Simulation summary

We ran r2SCAN on Sc3Ga5O12 (space group Ia-3d) and found that its formation energy is -2.70 eV/atom.
We ran r2SCAN+rVV10 on monoclinic Ga2S3 (space group Cc) and found that its volume is 21.3 Å³/atom. When it is measured, the volume is 21.34 Å³/atom (294 K, diffraction).
We ran r2SCAN+rVV10 on the (20-1) face of B7F56FeSn16 (space group #8) and found that its surface energy is 0.21 J/m2.
When the (001) face of AsCa3P2Pd2 (space group #63) is calculated with RPA, on RPBE's structures, the adsorption energy of H in the RPA is -0.43 eV, the adsorption energy of CO in the RPA is -0.98 eV and the adsorption energy of H less that of CO in the RPA is 0.56 eV.
When NbPd2Te3 (space group #11) is calculated with r2SCAN, the net magnetic moment is 0.00 μB/atom.
When Mg2MnWO6 (space group P21/c) is calculated with r2SCAN, the largest atomic moment is 3.96 μB, the magnetisation is 0.00 T and the lead of parallel spins over the best other order is -16 meV per magnetic atom.
When Al2InP3 (space group #9) is calculated with r2SCAN, the electronic permittivity by r2SCAN is 8.00.
We ran r2SCAN on C_i in TaW3 (space group #71) and found that its binding energy of one added C atom is -0.80 eV, its volume that one added C atom takes up is 9.1 Å³ and its change of the cell's net moment with one C atom added is 0.00 μB.
When the (010) surface of EuI3 (space group Cmcm) is calculated with r2SCAN+rVV10, the surface energy is 0.12 J/m2.
We ran r2SCAN on the (100) face of rutile O2Ta (space group #136) and found that its surface energy is 1.58 J/m2.
When Th2SiI2 (space group P-3m1) is calculated with vdW-DF3-opt2, the density is 7.30 g/cm³, the energy above competing phases is -74 meV/atom and the states at Fermi level is 0.41 per eV per atom.
When MgO5Te2 (space group #60) is calculated with r2SCAN, the bulk modulus is 65 GPa.
We ran r2SCAN+rVV10 on AgCdInS3 (space group Cc) and found that its density is 4.86 g/cm³, its energy above competing phases is 17 meV/atom and its cohesive energy is 3.35 eV/atom.
When O7Si2V2 (space group #2) is calculated with r2SCAN+U, the theoretical least direct gap is 1.68 eV.
We ran r2SCAN+rVV10 on the (130) face of CSiV3 (space group #63) and found that its surface energy is 2.29 J/m2.
We ran r2SCAN on Sc3Si3Zr2 (space group #193) and found that its net magnetic moment is 0.00 μB/atom.